DFT results

DFT (PBEsol) run on Li2AgSn in F-43m, P = 10 GPa finished: lattice constant a = 6.209 Å, density = 6.673 g/cm³, mean distance to the nearest neighbour = 2.688 Å, shortest distance from Ag to its first shell of neighbours = 2.688 Å, longest distance from Ag to its first shell of neighbours = 2.688 Å, change in volume = -12.44 %; vs expt.: Li2AgSn (F-43m) at ambient pressure: a = 6.552 Å (Li2EX series)
DFT (PBEsol) run on Ti2Co2NiSi4 in P3m1, -0.75% biaxial strain in the (11-20) plane finished: lattice constant a = 3.730 Å, lattice constant c = 10.06 Å, density = 5.229 g/cm³, mean distance to the nearest neighbour = 2.324 Å, shortest distance from Ni to its first shell of neighbours = 2.320 Å, longest distance from Ni to its first shell of neighbours = 2.478 Å
DFT (PBEsol) run on ordered Mg0.5Zn0.5O in P3m1, biaxial ε_∥ = +2%, (0001) plane finished: lattice constant a = 3.333 Å, lattice constant c = 4.994 Å, density = 4.207 g/cm³, mean distance to the nearest neighbour = 1.987 Å, shortest distance from Mg to its first shell of neighbours = 1.981 Å, longest distance from Mg to its first shell of neighbours = 2.002 Å
PBE+U run on Rb2B2VO6 in R-3m finished: lattice constant a = 5.203 Å, lattice constant c = 18.84 Å